DFT results

| formula | symmetry | case | method | remark | result | expt. |
|---|---|---|---|---|---|---|
| TiAg3 | Pm-3m | - | DFT-PBE | - | second-order elastic constant C12 88.35 GPa; second-order elastic constant C44 39.11 GPa; Poisson's ratio from the Hill-averaged bulk and shear moduli 0.400 | - |
| α-elemental tin | - | - | DFT-PBE | - | atomic volume 36.7 Å^3/atom | volume = 34.19 Å³/atom (diffraction) |
| MnP-type IrSi | Pnma | - | DFT-PBE | - | D_calc 12.69 g/cc; ⟨dNN⟩ 2.425 angstrom; lattice parameter a 5.577 angstrom; lattice constant b 3.274 angstrom; c-axis lattice parameter 6.314 angstrom; mean distance d_avg of the 10 nearest atoms from the Ir site 2.674 angstrom | density = 13.067 g/cm³ (MnP type, X-ray density), a = 5.546 Å (powder, on the paper's own axes) |
| PtNiGeSi | P4mm | +4.5% biaxial strain in the (010) plane | DFT-PBEsol | - | N(E) within ~0.2 eV of EF 0.315 states/eV per atom | - |
| potassium orthostannate | P-1 | biaxially strained by -1.5% in the (001) plane, cell otherwise fixed | DFT-PBEsol | - | electron effective mass 0.46 m_0 | - |
| InCuO | Pma2 | - | SevenNet-0 (machine-learned potential) | without LO-TO splitting | highest Γ-point phonon frequency 659 cm⁻¹ | - |
| W2HfCN2 | I4/mmm | - | DFT (LDA) | - | N(E) within ~0.2 eV of EF 0.472 states/eV per atom | - |
| Al3BP4 | P-43m | - | r²SCAN+D4 | - | atomic volume 18.0 Å^3/atom | - |
| MoSn3S8 | R-3m | +2.4% biaxial strain in the (0001) plane, other dimensions held | PW91 | - | N(E) within ~0.4 eV of EF 0.484 states/eV per atom | - |
| MgZnSi2N4 | Pc | uniaxially strained by +2.4% along [010], zero transverse strain | DFT-PBEsol | - | electron effective mass 0.33 m_0 | - |
| ordered GaSb0.25As0.75 | P-43m | keeping the In4SbAs3 lattice | GFN1-xTB (tight binding) | - | incompressibility 25 GPa | - |
| hexagonal ferrous selenide | - | - | DFT-PBE | - | polycrystalline transverse sound velocity 2.282 km s⁻¹; Debye temperature derived from elastic moduli 301.2 K | FeSe (P4/nmm): Debye temperature = 223 K (in the orthorhombic phase below about 90 K, from the low-temperature heat capacity, on a single crystal) |
| Al3P2As | P3m1 | - | DFT (LDA) | - | lowest optical phonon frequency at Γ (imaginary shown as negative) 78.22 cm⁻¹ | - |
| MoHfC2 | P-3m1 | - | DFT-PBEsol | - | E_f -0.15 eV/atom | - |
| carbon | Fmmm | under uniaxial strain of +1% in the [100] direction | GFN1-xTB (tight binding) | - | calculated band gap Eg 0.00 eV | unstrained C (diamond): band gap = 5.5 eV (indirect, CVD diamond, EELS) |
| Hf3MoSi4 | Pm | - | DFT-PBE | - | atomic volume 16.4 Å^3/atom | - |